First-principles data

Q: What does HSE06 give for Ag2CdGeSe4 in I-4?
A: The calculated smallest direct band-gap energy E_g,dir is 1.17 eV, the mass density is 5.56 g/cc and the energy above the convex hull of competing phases is -13 meV per atom.

Task: estimate the r²SCAN result for cubic CaNdB₁₂ in Fm3̄m (remark: 4f moments left out).
Answer: net magnetization 0.00 μB/atom

Q: What does Boltzmann equation in r²SCAN+U, with Sb's mass set to 31 give for monoclinic Li₄NiSb₂O₈ in P2₁/c (temperature: 300, mass of: Sb, mass: 31.0)?
A: The average phonon linewidth-to-frequency ratio at room temperature from the r2SCAN+U Boltzmann transport equation with the mass of one element modified is 2.30 %, the relative coherence contribution to the lattice thermal conductivity at room temperature (BTE, r2SCAN+U, mass of one element modified) is 24.00 %, the four-phonon scattering fraction for heat-carrying phonons at room temperature (BTE, r2SCAN+U, one element's mass changed) is 6.0 % and the phonon MFP at 50% κ_L accumulation at room temperature from the r2SCAN+U BTE with the atomic mass of one element modified is 32.8 nm.

Q: What does r²SCAN+U give for monoclinic Li₂Fe₃WO₈ in C2?
A: The mass density is 5.31 g/cc and the energy above the convex hull of competing phases is 85 meV per atom.

Q: What does Boltzmann equation in r²SCAN+rVV10 give for zinc blende MgSe?
A: The off-diagonal share of the lattice thermal conductivity at room temperature from r2SCAN Boltzmann transport is 0.69 %, the κ_L anisotropy (max/min) at room temperature from the r²SCAN phonon BTE is 1.00, the smallest principal value of the lattice thermal conductivity tensor at room temperature from the Boltzmann transport equation with r²SCAN is 25.40 W/m·K, the ⟨Γ/ω⟩ (phonon BTE, r2SCAN, 300 K) is 0.69 % and the r²SCAN+rVV10 κ_l,avg at room temperature is 25.4 W/m·K.

Task: estimate the r²SCAN+U result for Mn4Ta2O9 in P-3c1.
Answer: net magnetization 0.00 μB/atom

Task: estimate the Slack's formula on r²SCAN's elastic constants result for monoclinic ordered Ga₀.₇₅Al₀.₂₅N in Pm.
Answer: Slack-model lattice thermal conductivity κ_L at room temperature 30.7 W/m·K

Task: estimate the r²SCAN+rVV10 result for Pr2TiO5 in Pnma.
Answer: incompressibility 138 GPa

Task: estimate the Boltzmann equation in the hybrid HSE06 result for alpha-Li₃AlH₆ (temperature: 300).
Answer: mean phonon thermal conductivity at room temperature from Boltzmann transport with the HSE06 hybrid functional 6.15 W/m·K, κ_L along the lowest-κ direction at room temperature (HSE06, BTE) 6.14 W/m·K, highest-to-lowest directional ratio of lattice thermal conductivity κ_l at room temperature obtained by solving the BTE with HSE06 1.00, average phonon linewidth-to-frequency ratio at room temperature from the Boltzmann transport equation with HSE06 6.20 % and κ_C/(κ_P + κ_C) at room temperature (phonon BTE, HSE06) 11.00 %

Q: What does perturbation theory (r²SCAN) give for orthorhombic Li₂Tl₂GeTe₄ in Fmm2?
A: The electronic relative permittivity ε_el provided to AMSET is 10.0.

Q: What does r²SCAN+rVV10 give for the orthorhombic Mg₂ZnS₃ (100) surface in Cmc2₁?
A: The γ_surf is 0.67 J/m2.

Experiment gives RuSi (P213) a band gap of 0.31 eV (activated resistivity).
Task: estimate the an optimally tuned hybrid with spin-orbit coupling result for FeSi-type RuSi in P213.
Answer: calculated VBM–CBM gap 0.28 eV

Task: estimate the r²SCAN with independent particles and r²SCANh's gap, where absorption reaches 1 per μm result for orthorhombic perovskite BiInO₃ in Pna2₁ (gap: own, wavelength: 589, thickness: 500) (remark: by direct transitions alone, 0.14 eV above the indirect gap).
Answer: E(α = 1 μm⁻¹) 4.33 eV

Task: estimate the r²SCAN+U result for triclinic Fe₉O₁₀ in P1̄.
Answer: V/N 10.4 Å³ per atom

Q: What does a fit to the RPA's screening (on r²SCAN's bands) give for ScGaO3 in Pna21?
A: The range-separation parameter μ is 1.44 Å⁻¹.

Q: What does PBEsol give for rhombohedral V₆Mo in R3̄?
A: The 300 K nanowire resistivity for a square cross section 8 nm on a side is 32.4 uOhm cm.

In experiments on Cr2SiO4 (Fddd), the bulk modulus is 95 GPa.
Task: estimate the r²SCAN+rVV10 result for orthorhombic Cr₂SiO₄ in Fddd.
Answer: incompressibility 128 GPa

Q: What does r²SCAN+rVV10 give for cubic ordered In₀.₇₅Ga₀.₂₅P in P4̄3m?
A: The V/N is 24.0 Å³ per atom.

Task: estimate the r²SCAN+rVV10 result for orthorhombic MgB₄ in Pnma.
Answer: α_V/3 at room temperature (r2SCAN, full QHA) 6.1 ppm/K and fraction of the positive contribution to thermal expansion canceled by modes with negative Grüneisen parameters at room temperature (r2SCAN) 0.00 %

Task: estimate the r²SCAN result for tetragonal TiTaC₂ in P4/mmm.
Answer: mean interband contribution to Im ε between 800 and 2500 nm 7.9, spectrally averaged (700–1350 nm) volume-normalised absorption of a small nanosphere in water 11.8 μm² per μm³ and spectrally averaged (400–700 nm) volume-normalised absorption of a small nanosphere in water 12.5 μm² per μm³

Q: What does r²SCAN+rVV10 give for Ac3InS6 in Cmc21?
A: The incompressibility is 58 GPa.

Task: estimate the r²SCAN result for B2 WMo in Pm-3m.
Answer: mass density 14.74 g/cc, energy above the convex hull of competing phases -5 meV per atom, cohesive energy of the solid 6.81 eV per atom and density of states at the Fermi level 0.45 per eV per atom

Task: estimate the HSE06 result for trigonal LaSnSbO₆ in P312.
Answer: calculated VBM–CBM gap 5.12 eV

When ZnIn2Se4 (I-4) is measured, the volume is 26.60 Å³/atom (diffraction).
Q: What does r²SCAN give for defect chalcopyrite ZnIn₂Se₄?
A: The V/N is 27.5 Å³ per atom.

Task: estimate the Boltzmann equation in r²SCAN result for orthorhombic Sr₄(CN₂)N₂ in Pnma.
Answer: ⟨Γ/ω⟩ (phonon BTE, r2SCAN, 300 K) 9.69 %

Task: estimate the a fit to the RPA's screening (on r²SCAN's bands) result for KAlF4 in P4/mbm.
Answer: range-separation parameter μ 1.50 Å⁻¹

Q: What does the Bethe-Salpeter equation for an X-ray absorption spectrum (on r²SCAN's bands) give for rhombohedral K₂Cd(CO₃)₂ in R3̄m?
A: The X-ray absorption cross section at the first maximum of the carbon K edge from the Bethe–Salpeter equation is 8.50 Mb.

Q: What does r²SCAN, Reuss's bound at 300 K give for monoclinic Hf₃SnO₈ in P2?
A: The B_R (300 K, r2SCAN) is 187.5 GPa.

Experimentally, Mn2AlB2 (Cmmm) has a volume of 9.35 Å³/atom (diffraction).
Q: What does PBEsol give for Mn2AlB2 MAB phase in Cmmm?
A: The V/N is 8.9 Å³ per atom.

Q: What does r²SCAN give for monoclinic Na₃SbO₄ in P2/c?
A: The mass density is 4.37 g/cc, the energy above the convex hull of competing phases is -96 meV per atom and the cohesive energy of the solid is 3.96 eV per atom.

Q: What does r²SCAN give for RbSn3As3 in Pnma?
A: The mass density is 5.03 g/cc, the energy above the convex hull of competing phases is -58 meV per atom and the cohesive energy of the solid is 3.03 eV per atom.

Q: What does r²SCAN give for orthorhombic LaIrIn₂ in Pbcm (non-spin-polarized)?
A: The formation enthalpy is -0.70 eV per atom.